First-principles data

With DFT (LDA), we obtain for the (11$\bar{2}$0) face of CuPt-ordered GaInAs$_{2}$ (t$_{film}$ = 8.3 Å) a CBM depth below vacuum of 4.24 eV. With DFT-PBE, we obtain for the (010) face of YIn$_{2}$GaN$_{4}$ in Cm (t$_{film}$ = 5.4 Å) an ionisation energy of 4.45 eV. Calculations on W$_{3}$Ge$_{2}$Si$_{4}$ in Fmm2 with DFT-PBE yield an average volume per atom of 14.3 A^3/atom. Calculations on the neutral point defect Li$_\text{i}$ in InAlN$_{2}$ in P3m1 (supercell of 36 atoms) with DFT (LDA) yield a calculated maximum gap around the Fermi energy of 1.100 eV and a calculated energy gap between occupied and unoccupied states of 0.000 eV. Experimentally, Al0.5In0.5N (alloy, wurtzite, P63mc) has an optical gap of 2.56 eV (film, sputtered on sapphire, degenerate n-type 10^20-10^21 cm-3, Burstein-Moss shifted). With PET-OMat-S+D3(BJ) (machine-learned potential), we obtain for YScAl$_{2}$N$_{4}$ in Pmm2 an average volume per atom of 10.6 A^3/atom. With DFT-PBEsol, we obtain for Pb2SSe in P4/mmm an enthalpy of formation of -0.53 eV per atom. Calculations on antiferrodistortive strontium titanium oxide with DFT-PBEsol yield an average volume per atom of 11.8 A^3/atom. Measurements on it find a volume of 11.84 Å³/atom (diffraction). Calculations on the point defect Al$_\text{Sn}$ (site 2 of 2) in SnSi$_{2}$Ge$_{3}$ in P1 (on 1 of 4 sublattice sites) with DFT-PBEsol yield a calculated energy gap between occupied and unoccupied states of 0.000 eV. With PET-OMat-S (machine-learned potential), we obtain for the (100) face of PdPtSn$_{8}$ in C222 (t$_{film}$ = 9.6 Å) a surface energy γ of 0.62 J m⁻². Calculations on the (111) face of elemental ruthenium (Ru) in Fm$\bar{3}$m (t$_{film}$ = 8.8 Å) with DFT (LDA) yield a work function Φ of 5.30 eV. When Ru (P63/mmc) is measured, the work function is 4.8 eV (approximate). Calculations on the (100) face of InAlO$_{3}$ in C2/m (t$_{film}$ = 18.9 Å) with DFT-PBE yield an ionisation energy of 6.68 eV. Calculations on HfTiGe$_{2}$Si$_{2}$ in F222 with PET-OMat-S (machine-learned potential) (remark: without LO-TO splitting) yield a maximum zone-center phonon frequency (no LO-TO splitting) of 315 cm^-1. Calculations on dilithium metasilicate (Li$_{2}$SiO$_{3}$) in Cmc2$_{1}$ with HSE06@PBE yield a calculated minimum direct band gap of 7.500 eV. With DFT-PBE, we obtain for the (100) surface of HfWO4 in P21 (9.9 Å film) an average nearest-neighbor distance of 2.020 angstrom, a film thickness (nucleus to nucleus) of 9.147 angstrom and a shortest nearest-neighbor distance of 1.901 angstrom. With DFT-PBE, we obtain for a neutral Ge-on-Sn antisite in Sn3Ge3N8 in P-6 (28-atom cell) a mean outward NN displacement Δr around the defect of -0.157 angstrom and a maximum host-atom displacement of 0.254 angstrom. Calculations on an atomically thin sheet of Ga$_{2}$SeS in P6$_{3}$mc (1L) with PBE+D3(BJ) (remark: doubtful) yield an ionisation energy of 6.21 eV. Calculations on Ge$_{2}$SnSiO$_{8}$ in Pm with MACE-MPA-0+D3(BJ) (machine-learned potential) yield an enthalpy of formation of -2.09 eV per atom. With DFT-PBEsol, we obtain for the (100) face of Zr$_{2}$SiGe in Pmn2$_{1}$ (t$_{film}$ = 9.6 Å) an average nearest-neighbor distance of 2.589 angstrom, a film thickness (nucleus to nucleus) of 7.867 angstrom and a shortest nearest-neighbor distance of 2.467 angstrom. With DFT-PBEsol, we obtain for the point defect In$_\text{Cd}$ (next to 6 S) in Cd$_{4}$S$_{3}$Te in R$\bar{3}$m (on 1 of 16 sublattice sites) a ΔE$_{sub}$ of -0.10 eV. With PET-OMat-S (machine-learned potential), we obtain for the (010) face of marcasite iron ditelluride (t$_{film}$ = 6.2 Å) a surface energy γ of 0.63 J m⁻². Calculations on In$_{2}$AlP$_{3}$ in Cc with DFT (LDA) yield a calculated minimum direct band gap of 1.383 eV. Calculations on an atomically thin sheet of MoSeTe in C2/m (2-layer stack) with rev-vdW-DF2 yield an ionisation energy of 5.16 eV. Calculations on a sheet of Ge3H (with Br for the outermost H) with PBE+D3(BJ) yield a CBM depth below vacuum of 5.27 eV. With PBE+D3(BJ), we obtain for P substituting for Se in HfSSe in P3m1 (1 in 9) (remark: doubtful) a net magnetic moment of the simulation cell (spin only) of 0.186 μ_B and a largest local spin magnetic moment μ$_{spin}$ of 0.016 μ_B.